Computed values

Pb₄Ga₄GeS₁₂ in #114 by DFT-LDA => lattice constant a 12.513 Å, lattice constant c 5.919 Å; vs measured: a = 12.673, c = 6.128 Å
Cu₂ZnSnSe₄ in #121 by r2SCAN+D3 => lattice constant a 5.656 Å, lattice constant c 11.353 Å; vs measured: a = 5.692 Å (polycrystal, powder X-ray diffraction)
CaBi₂ in #63 by r2SCAN+D4 => lattice constant a 4.745 Å, lattice constant b 17.341 Å, lattice constant c 4.506 Å; vs measured: a = 4.697, b = 17.069, c = 4.613 Å (diffraction, on the paper's own axes)
HgIn₂Se₄ in #82 by DFT (PBEsol) => lattice constant a 5.847 Å, lattice constant c 11.539 Å; vs measured: a = 5.764, c = 11.8 Å (defect chalcopyrite, 298 K)
Sn2P2S6 in Pc by optB88-vdW => lattice constant a 6.630 Å, lattice constant b 7.512 Å, lattice constant c 11.401 Å, cell angle β 124.09 degrees; vs measured: a = 6.529, b = 7.485, c = 11.317 Å (on the paper's own axes)
alpha-Na₂B₄O₇ by PBE0 => lattice constant a 6.554 Å, lattice constant b 8.693 Å, lattice constant c 10.531 Å, cell angle α 93.18 degrees, cell angle β 94.44 degrees, cell angle γ 90.75 degrees
La₃LuSe₆ in #58 by B3LYP => lattice constant a 15.006 Å, lattice constant b 18.040 Å, lattice constant c 4.240 Å; vs measured: a = 14.62, b = 17.574, c = 4.154 Å (193 K, diffraction, on the paper's own axes)
IrSn₂ in #225 by DFT (PBEsol) => lattice constant a 6.347 Å; vs measured: a = 6.34 Å (cF12)